Computed values

tetragonal TlInSe2 (I4/mcm)
functional: r2SCAN+rVV10
enthalpy of formation: -0.7 eV per atom

Ca2Pd6H (R3m)
functional: r2SCAN
enthalpy of formation: -0.5 eV per atom

Ca2La3H13 (C2/m)
functional: r2SCAN
enthalpy of formation: -0.7 eV per atom

BaNiRuP2 (P4/nmm)
functional: r2SCAN+rVV10
enthalpy of formation: -1.0 eV per atom

PdPb3 (No. 64)
functional: r2SCAN+rVV10
enthalpy of formation: -0.2 eV per atom

hexagonal BN
functional: r2SCAN+D4
enthalpy of formation: -1.4 eV per atom
experimental value: formation enthalpy -254.4 kJ/mol (hexagonal, 298 K)

Ni6BC (P21/m)
functional: r2SCAN
enthalpy of formation: -0.1 eV per atom

HfSnGeO6 (No. 149)
functional: r2SCAN
enthalpy of formation: -2.4 eV per atom

hcp Cd
functional: r2SCAN+rVV10
enthalpy of formation: 0.0 eV per atom
experimental value: Cd (α): formation enthalpy -0.14 kcal/mol (298 K, relative to gamma Cd)

RhOF (No. 198)
functional: r2SCAN
enthalpy of formation: -1.2 eV per atom

Li2PtSi3 (No. 187)
functional: r2SCAN
enthalpy of formation: -0.4 eV per atom

Ti2WB6 (No. 160)
functional: r2SCAN
enthalpy of formation: -0.8 eV per atom

Li8HgCd3Cl16 (No. 6)
functional: r2SCAN+rVV10
enthalpy of formation: -1.7 eV per atom

GdScPd (No. 189)
functional: PBE
enthalpy of formation: -0.6 eV per atom

NaAcTe2 (Fm-3m)
functional: r2SCAN+rVV10
enthalpy of formation: -1.5 eV per atom

PTeI (No. 186)
functional: vdW-DF3-opt2
enthalpy of formation: 0.0 eV per atom

LaPdPtP2 (No. 119)
functional: r2SCAN
enthalpy of formation: -1.0 eV per atom

La3Ni7B2 (No. 166)
functional: r2SCAN
enthalpy of formation: -0.4 eV per atom

MoReP (No. 62)
functional: r2SCAN
enthalpy of formation: -0.3 eV per atom

Li2TeO4 (No. 14)
functional: r2SCAN
enthalpy of formation: -1.7 eV per atom

LaPt (Pm-3m)
functional: r2SCAN
enthalpy of formation: -1.1 eV per atom
experimental value: LaPt (Cmcm): formation enthalpy -199 kJ/mol (298 K, high temperature calorimetry)

TiNbC2 (No. 123)
functional: r2SCAN
enthalpy of formation: -0.8 eV per atom

ScAlF6 (R-3)
functional: PBEsol
enthalpy of formation: -3.8 eV per atom

CsAlPo2 (No. 140)
functional: r2SCAN+rVV10
enthalpy of formation: -0.8 eV per atom

BaNiO2 (No. 63)
functional: r2SCAN
enthalpy of formation: -2.1 eV per atom

U2NiC2 (No. 139)
functional: r2SCAN
enthalpy of formation: -0.3 eV per atom

PbSO4 (I41/a)
functional: PBEsol
enthalpy of formation: -1.5 eV per atom
experimental value: PbSO4 (Pnma): formation enthalpy -219.5 kcal/mol (single crystal, 298 K)

KBr (No. 221)
functional: r2SCAN
enthalpy of formation: -1.9 eV per atom
experimental value: KBr (Fm-3m): formation enthalpy -392.1 kJ/mol (298 K, thermochemical tables)

Dy2NiCu2Ge5 (No. 99)
functional: r2SCAN
enthalpy of formation: -0.5 eV per atom

CuAlSeS (No. 24)
functional: r2SCAN+rVV10
enthalpy of formation: -0.8 eV per atom

Ta2Si (I4/mcm)
functional: r2SCAN
enthalpy of formation: -0.6 eV per atom
experimental value: formation enthalpy -30.7 kcal/mol (tetragonal)

Th5Sn3 (No. 140)
functional: PBE
enthalpy of formation: -0.4 eV per atom
experimental value: Th5Sn3 (P63/mcm): formation enthalpy -0.661 eV per atom (give or take 0.021, by direct synthesis calorimetry)